Computed values

[DFT (LDA)] Ni3Pt3Fe2 [Pmm2]: electronic density of states near the Fermi level (within about 0.4 eV) = 1.068 states/eV per atom, spin polarization near the Fermi level = -44.34 %, highest spin moment of any atom = 2.889 μ_B
[DFT-PBEsol] Co2LiNaCs4F12 [R3m]: formation energy per atom = -2.45 eV atom⁻¹
[DFT-PBEsol] (010)-oriented Ta2CSe surface [Imm2], 8.1 Å slab: surface energy per unit area = 2.31 J/m²
[DFT-PBEsol] lacunar spinel Ta4GaSe8, neutral point defect V_Se (4-fold site), 26-atom simulation cell (remark: doubtful): electronic density of states near the Fermi level (within about 0.4 eV) = 0.362 states/eV per atom
[DFT-PBE] As2Se3, sheet: conduction band minimum below the vacuum level = 3.75 eV
[PBEsol+D3(BJ)] (11-20)-oriented ZnCdTe2 surface [R3m], 9.0 Å slab: calculated Eg = 1.47 eV
[DFT (LDA)] (001)-oriented C49 TiSi2 surface, 8.9 Å slab: electronic density of states near the Fermi level (within about 0.2 eV) = 0.369 states/eV per atom
[DFT-r2SCAN] (010)-oriented E-phase NiTiSi surface, 7.3 Å slab: work function Φ = 4.51 eV
[EAM (force field)] TiW2 [C2/m], (100) surface, 7.8 Å film: surface energy per unit area = 2.24 J/m²
[DFT-PBEsol] TiO2 [P6222]: volume per atom = 19.7 Å³ per atom; vs measured: TiO2 (P42/mnm): volume 10.41 Å³/atom (diffraction)
[DFT-PBE] (010)-oriented NbTiO4 surface [Cmmm], 6.8 Å slab: electronic density of states near the Fermi level (within about 0.2 eV) = 0.685 states/eV per atom
[DFT-r2SCAN] Ba2Sr2HfZr3O12 [P-1]: volume per atom = 14.3 Å³ per atom
[DFT-PBEsol] (110)-oriented NbZrHfN3 surface [I4mm], 6.7 Å slab: electronic density of states near the Fermi level (within about 0.2 eV) = 0.455 states/eV per atom
[DFT-PBE] In3NAsSb [P3m1]: a = 4.172 Å, c-axis length = 10.65 Å
[PW91] GeSe, sheet: ionization potential = 4.65 eV
[DFT-PBEsol] (010)-oriented Ti2SiGe surface [Cmmm], 6.5 Å slab: work function Φ = 3.68 eV